Within optB86b-vdW, Cr substituting for W in WSiC2 (space group P63mc) (1 in 8) (remark: doubtful: it includes the strain energy of another functional's geometry) is found to have a substitution energy of 0.00 eV. A neutral vacant S site in pyrite FeS$_2$ (space group Pa$\bar{3}$, No. 205) (24-atom cell) was studied in r²SCAN, where its mean outward shift of the defect site's first shell of neighbours equals -0.002 Å and its largest shift of a host atom equals 0.259 Å. Within GGA-PBE, the (11$\bar{2}$0) facet of BiAs (space group R3m, No. 160) (12.6 Å film) (remark: doubtful: it includes the strain energy of another functional's geometry) is found to have a surface energy of 0.36 J/m2. Within DFT-LDA, a sheet of alpha-SnSe (space group Pnma) (2 layers) is found to have an ionization potential of 4.66 eV. Measurements on SnSe (orthorhombic (GeS-type, Pnma)) find an ionisation energy of 4.92 eV ((100) face, XPS secondary cut-off). The (100) facet of ScIn$_2$N$_3$ (space group Cmc2$_1$, No. 36) (5.3 Å film) was studied in GGA-PBE, where its ionization potential equals 5.09 eV. Within HSE06@PBE, the (110) surface of LiNO2 (space group Imm2) (13.9 Å film) is found to have an ionization potential of 7.56 eV. Within GGA-PBEsol, the (11$\bar{2}$0) facet of CdZnO$_2$ (space group P3m1, No. 156) (8.4 Å film) is found to have an ionization potential of 5.78 eV. Within CHGNet 0.3.0 (machine-learned potential), the (110) facet of Fe$_3$CoB$_2$ (space group Fmm2, No. 42) (3.6 Å film) is found to have a surface energy of 1.56 J/m2. Within RPBE, the (10$\bar{1}$1) facet of In (space group R$\bar{3}$m, No. 166) (5.8 Å film) (remark: doubtful: it includes the strain energy of another functional's geometry) is found to have a surface energy of 0.21 J/m2. Measurements on In (I4/mmm) find a mean surface energy of 0.674 J/m² (high temperature, near melting point). The (010) facet of ScAlN$_2$ (space group Pna2$_1$, No. 33) (6.8 Å film) was studied in r²SCAN+rVV10, where its electron affinity equals 1.89 eV. Within GGA-PBEsol, TiMoN (space group I41md) is found to have a formation energy of -0.96 eV/atom. Cl substituting for O (site 3 of 4) in LuScSi2O7 (space group C2) (1 in 21) was studied in GGA-PBEsol, where its lattice constant a equals 6.746 Å, its lattice constant b equals 8.803 Å, its lattice constant c equals 4.728 Å, its mean distance from the doped site to its 2 nearest neighbours equals 2.727 Å and its change in volume per atom equals 4.294 %. Bi substituting for Ni in NiO (space group R-3m) (under -3% of biaxial strain in the (0001) plane, 1 in 14) was studied in GGA-PBE, where its lattice constant a equals 2.881 Å, its lattice constant c equals 7.856 Å, its mean distance from the doped site to its 6 nearest neighbours equals 2.318 Å and its change in volume per atom equals 4.957 %. Within PET-OMat-S (machine-learned potential), a neutral vacant As site (next to 6 Hf and 3 Ru) in Hf$_3$Ru$_3$BiAs$_2$ (space group P3, No. 143) (27-atom cell, from the pure elements) (remark: doubtful) is found to have a formation energy of 2.33 eV. Within GGA-PBEsol, the (100) facet of LaSbTe (space group P4/nmm, No. 129) (10.9 Å film) (remark: doubtful) is found to have a density of states within about 0.2 eV of the Fermi level of 0.452 states/eV per atom. Within GGA-PBE, orthorhombic WTa2CN2(010) (space group #38) (d_slab = 13.8 Å) is found to have a work function of 4.43 eV. Within GGA-PBEsol, the (100) facet of SnGe (space group Pmna, No. 53) (4.3 Å film, hydrogen-capped) is found to have a surface energy relative to the bulk and H2 molecules of 0.366 J/m². O-site P (site 2 of 2) in Na$_2$LiRh$_3$O$_6$ (space group C2/m, No. 12) (1 in 18) was studied in PBE+rVV10L, where its net spin moment of the cell equals 0.987 μB and its largest spin moment on one atom equals 0.150 μB. The (110) facet of Na$_2$PtH$_6$ (space group Fm$\bar{3}$m, No. 225) (5.1 Å film) was studied in r²SCAN, where its electron affinity equals 1.79 eV. Within GGA-PBE, C at the N position (next to 3 Al and 1 Ga) in monoclinic InGaAl2N4 (space group Pm) (dopant: C, 25%) is found to have a lattice constant a of 5.440 Å, a lattice constant b of 3.182 Å, a lattice constant c of 5.818 Å, a mean distance from the doped site to its 4 nearest neighbours of 2.058 Å and a change in volume per atom of 3.662 %. beta′-MgAg was studied in r²SCAN, where its density of states within about 0.4 eV of the Fermi level equals 0.277 states/eV per atom. A slab model of the (010) surface of Ta$_2$O$_5$ (about 13 Å thick, with Se for the outermost O) was studied in GGA-PBE, where its mean distance to the nearest neighbour equals 2.113 Å, its height between the outermost atoms equals 13.81 Å and its distance from a replaced site to the nearest atom of the rest of the film equals 2.576 Å. The (010) facet of Sn$_2$GeSi (space group Cm, No. 8) (11.0 Å film) was studied in rSCAN (remark: doubtful: it includes the strain energy of another functional's geometry), where its surface energy equals 0.50 J/m2. Within HSE06@PBE, the (11-20) surface of LiInS2 (space group R3m) (3.8 Å film) is found to have a calculated smallest direct gap of 4.247 eV. Experimentally, bulk LiInS2 (Pna21) has a band gap of 3.56 eV (298 K).